Calculated properties

Q: What does GGA-PBE give for Pd3Ni3Mn2N2 (P4mm) (-1.6% uniaxial strain along [001])?
A: The average lateral strain is 0.526 %.

Task: estimate the HSE06@PBE result for Al4SbPAs2 (No. 6) (under uniaxial strain of -0.75% in the [001] direction).
Answer: calculated minimum vertical band gap 1.343 eV

Task: estimate the GGA-PBE result for Pt3MnO8 (No. 12) (biaxial ε∥ = -1.5%, (001) plane).
Answer: maximum local spin moment 2.646 μB, strain-induced change in total energy 4.063 meV/atom and mean biaxial stress (tension positive) -3.941 GPa

Q: What does GGA-PBEsol give for ZnMgAs2O7 (No. 5)?
A: The formation energy is -1.7 eV per atom.

Q: What does PET-OMat-S (machine-learned potential) give for Co4GdMg (No. 216) (remark: not the ground state)?
A: The K0 is 105 GPa.

Task: estimate the GW (G0W0 from PBE) result for Al2PAs (No. 160) (under uniaxial strain of +3% in the [0001] direction).
Answer: calculated minimum vertical band gap 2.831 eV

Q: What does BLYP give for GeSiN2O (No. 9) (under uniaxial strain of -1% in the [010] direction)?
A: The mh* (harmonic average over directions) is 1.971 m₀, the strain-induced change in total energy is 0.748 meV/atom and the uniaxial tensile stress (negative in compression) is -1.528 GPa.

Q: What does HSE give for W4Se5Te3 (P3m1)?
A: The calculated band gap is 1.0 eV.

Q: What does GGA-PBEsol give for B2 NiAl (Pm-3m) (+0.8% biaxial strain in the (111) plane) (remark: without LO-TO splitting)?
A: The highest Γ-point phonon frequency is 307 1/cm.

Task: estimate the r²SCAN result for TaVCSn (No. 25) (under an applied pressure of 10 GPa).
Answer: N(E) within ~0.2 eV of EF 0.469 states/eV per atom and ⟨vF⟩ 3.590 10⁵ m/s

Task: estimate the SCAN result for CoSi (No. 194).
Answer: N(E) within ~0.2 eV of EF 0.475 states/eV per atom and ⟨vF⟩ 5.747 10⁵ m/s

Q: What does PBE+U give for V6AgO15 (Cm)?
A: The a-axis length is 15.87 Å, the unit-cell parameter b is 3.661 Å, the cell parameter along the c axis is 10.29 Å and the conventional unit-cell parameter β is 111.6 °.

Q: What does GGA-PBE give for YMn16Ga12 (I-43m)?
A: The atomic volume is 15 Å³ per atom.

Task: estimate the DFT-LDA result for K2Cs (No. 194).
Answer: formation energy 0.0 eV per atom

Task: estimate the PBE+D3(BJ) result for 2H-SnS2 (No. 164) (biaxial ε∥ = +2.4%, (0001) plane).
Answer: a-axis length 3.755 Å, cell parameter along the c axis 5.662 Å, ρ 4.390 g/cm^3, ⟨dNN⟩ 2.607 Å, shortest S nearest-neighbour distance 2.607 Å and longest S bond length in the first coordination shell 2.607 Å
Experiment gives unstrained SnS2 (2H, P-3m1) a = 3.647, c = 5.899 Å. Experiment gives unstrained SnS2 (P-3m1) a density of 4.47 g/cm³.

Task: estimate the HSEsol result for Mg4SeTe3 (No. 156).
Answer: calculated minimum vertical band gap 2.664 eV

Q: What does RPBE give for WNbS4 (No. 8) (remark: doubtful: it includes the strain energy of another functional's geometry)?
A: The formation energy is -0.8 eV per atom.

Task: estimate the GGA-PBE result for L10 FePd (P4/mmm).
Answer: magnetic moment per atom 1.6 Bohr magnetons per atom
Experimentally, FePd (disordered fcc, Fm-3m) has a saturation moment per atom of 1.5 μB (298 K, atomically disordered).

Task: estimate the GGA-PBEsol result for Na3As (No. 194).
Answer: atomic volume 25 Å³ per atom
As measured, it has a volume of 25.17 Å³/atom (diffraction).

Task: estimate the GGA-PBE result for AlNbO4 (P21) (remark: doubtful).
Answer: conduction-band effective mass 2.55 m₀

Q: What does GGA-PBEsol give for NiPtCoAl (No. 47) (under uniaxial strain of -1% in the [001] direction)?
A: The N(E) within ~0.2 eV of EF is 1.024 states/eV per atom, the ⟨vF⟩ is 2.383 10⁵ m/s, the spin polarization around the Fermi energy is -57.09 %, the maximum local spin moment is 1.211 μB, the strain-induced change in total energy is 0.471 meV/atom and the uniaxial tensile stress (negative in compression) is -1.254 GPa.

Task: estimate the GGA-PBEsol result for Ge7Si3 (No. 160) (under uniaxial strain of +4.5% in the [0001] direction).
Answer: calculated band gap 0.0 eV

Task: estimate the PBE+D3(BJ) result for ReWS3Se (No. 156).
Answer: atomic volume 18 Å³ per atom

Q: What does GGA-PBE give for Nb3W2Mo (P3m1) (+1.6% uniaxial strain along [11-20], other dimensions held)?
A: The ⟨dNN⟩ is 2.786 Å, the shortest W nearest-neighbour distance is 2.782 Å and the longest W bond length in the first coordination shell is 2.831 Å.

Task: estimate the GGA-PBE result for Fe2CuAuP2 (No. 115).
Answer: ρ 8.624 g/cm^3, ⟨dNN⟩ 2.310 Å, a-axis length 3.374 Å, cell parameter along the c axis 7.341 Å and mean bond length between the P site and its 5 nearest neighbours 2.436 Å

Q: What does GGA-PBEsol give for Mn2Na2PAs (No. 99) (spin-unpolarized)?
A: The atomic volume is 17 Å³ per atom.

Task: estimate the MACE-MPA-0 (machine-learned potential) result for a sheet of VSnS2Se2 (+1.5% uniaxial strain in its plane, at right angles to a shortest lattice vector, other dimensions held).
Answer: strain-induced change in total energy 1.377 meV/atom and uniaxial stress as force per unit width (positive for tension) 0.742 N/m

Q: What does GGA-PBEsol give for chalcopyrite AgGaSe2 (I-42d)?
A: The lowest optical phonon frequency at Γ (imaginary shown as negative) is 24.76 1/cm.

Task: estimate the GGA-PBEsol result for Heusler TiCo2Sn (Fm-3m) (+1% uniaxial strain along [110]) (remark: doubtful).
Answer: N(E) within ~0.2 eV of EF 0.412 states/eV per atom and spin polarization around the Fermi energy 36.73 %

Task: estimate the PET-OMat-S (machine-learned potential) result for SnSSe (No. 186) (remark: doubtful: it includes the strain energy of another functional's geometry).
Answer: formation energy -0.1 eV per atom

Task: estimate the HSEsol result for a 2D sheet of Mo2SSe3 (in-plane uniaxial ε = +2%, ⊥ shortest lattice translation) (remark: doubtful).
Answer: electron affinity χ 3.8 eV

Q: What does GGA-PBEsol give for WTaGe2Si2 (No. 12) (biaxial ε∥ = +1%, (010) plane)?
A: The atomic volume is 15 Å³ per atom.